compound & symmetry & system & method & remark & result & experimental value \\
\hline
TaW$_3$Si$_8$ & Pmmm, No. 47 & - & DFT (LDA) & - & density of states within about 0.4 eV of the Fermi level 0.218 states/eV per atom & - \\
W2SeTe3 & P3m1 & - & rVV10 & - & elastic constant C33 52.86 GPa; elastic constant C44 16.22 GPa; Poisson's ratio (Hill average) 0.218 & - \\
SnPbZrNbO$_6$ & Imm2, No. 44 & - & SCAN & - & density of states within about 0.2 eV of the Fermi level 0.253 states/eV per atom & - \\
WSSe & - & sheet, -1.5% biaxial strain in its plane & DFT-PBEsol & - & energy relative to the unstrained cell 7.480 meV/atom; mean in-plane stress, positive in tension -2.690 N/m & - \\
ordered Ge$_{0.125}$Si$_{0.875}$ & Pm, No. 6 & -2.4% uniaxial strain along [001] & DFT-r2SCAN & - & lattice constant a 6.379 Å; lattice constant b 3.873 Å; lattice constant c 6.502 Å; density 2.783 g/cm³; mean distance to the nearest neighbour 2.332 Å; shortest distance from Ge to its first shell of neighbours 2.366 Å & - \\
NbMo$_3$ & Cmmm, No. 65 & - & WC & - & lowest optical phonon at the zone centre (negative if imaginary) 107.5 cm⁻¹ & - \\
Mg$_3$Cd$_4$HgSe$_8$ & Pm, No. 6 & - & SevenNet-0 (machine-learned potential) & - & shear modulus (Hill average) 14.26 GPa; Young's modulus (Hill average) 38.62 GPa; Poisson's ratio (Hill average) 0.355; longitudinal speed of sound in a polycrystal 3.608 km/s; transverse speed of sound in a polycrystal 1.713 km/s; elastic Debye temperature 186.9 K & - \\
Cs$_2$NaInCl$_6$ & P4/mmm, No. 123 & at 8 GPa & PET-OMat-S (machine-learned potential) & - & volume 25 Å³ per atom & - \\
MnFeP$_2$Se$_6$ & - & sheet & DFT-PBE & - & net moment 0.5 μB per atom & - \\
RhCo2 & P-3m1 & - & DFT-r2SCAN & doubtful: it includes the strain energy of another functional's geometry & energy of formation 0.0 eV per atom & - \\
ScAlO3 & R3 & - & DFT-PBEsol & - & volume 10 Å³ per atom & ScAlO3 (Pnma): volume 9.30 Å³/atom (293 K, diffraction) \\
TaSiC$_2$ & P3m1, No. 156 & - & PET-OMAD-S (machine-learned potential) & - & shear modulus (Hill average) 86.97 GPa; Young's modulus (Hill average) 228.9 GPa; elastic constant C11 359.2 GPa; elastic constant C12 114.0 GPa; elastic constant C13 128.7 GPa; elastic constant C33 409.9 GPa & - \\
HfSi$_2$O$_6$ & C2, No. 5 & - & PBE0 & - & calculated band gap 7.5 eV & - \\
AlBN$_2$ & Amm2, No. 38 & at 2 GPa & DFT (LDA) & - & volume 10 Å³ per atom & - \\
WTaC$_2$ & R$\bar{3}$m, No. 166 & - & DFT-PBEsol & - & density of states within about 0.2 eV of the Fermi level 0.368 states/eV per atom; mean Fermi velocity 7.685 10⁵ m/s & - \\
2H-Si$_{0.5}$Ge$_{0.5}$ & - & -0.8% biaxial strain in the (0001) plane & PET-OMat-S (machine-learned potential) & - & lowest optical phonon at the zone centre (negative if imaginary) 72.90 cm⁻¹ & - \\
BaAg$_2$ZrTe$_4$ & Cmm2, No. 35 & - & DFT (LDA) & doubtful: it includes the strain energy of another functional's geometry & energy of formation -0.6 eV per atom & - \\
Pb$_2$SnTiO$_6$ & P4mm, No. 99 & started as Cm & DFT-PBEsol & - & energy of formation -1.9 eV per atom & - \\
ZrHfMoSi$_6$ & P2, No. 3 & - & rev-vdW-DF2 & - & calculated band gap 0.0 eV & - \\
SrPbNd$_4$O$_8$ & Amm2, No. 38 & +3% biaxial strain in the (010) plane & DFT-HSE06 & - & calculated band gap 4.2 eV & - \\
hcp Pd & P6$_3$/mmc, No. 194 & -2% biaxial strain in the (10-10) plane & GFN1-xTB (tight binding) & - & energy relative to the unstrained cell 0.465 meV/atom; mean in-plane stress, positive in tension -0.851 GPa & - \\
Fe$_5$Co$_2$Pt$_2$Ni & P4/mmm, No. 123 & +2% uniaxial strain along [110] & SevenNet-l3i5 (machine-learned potential) & doubtful: it relaxed to a cell whose proportions differ from the given one's by over 8% & volume 12 Å³ per atom & - \\
FePtPdNi & Pmmm & - & EAM (force field) & - & volume 13 Å³ per atom & - \\
4H-Ge & P63/mmc & +2.25% biaxial strain in the (10-10) plane & DFT-PBEsol & - & mean in-plane stress, positive in tension 3.234 GPa & - \\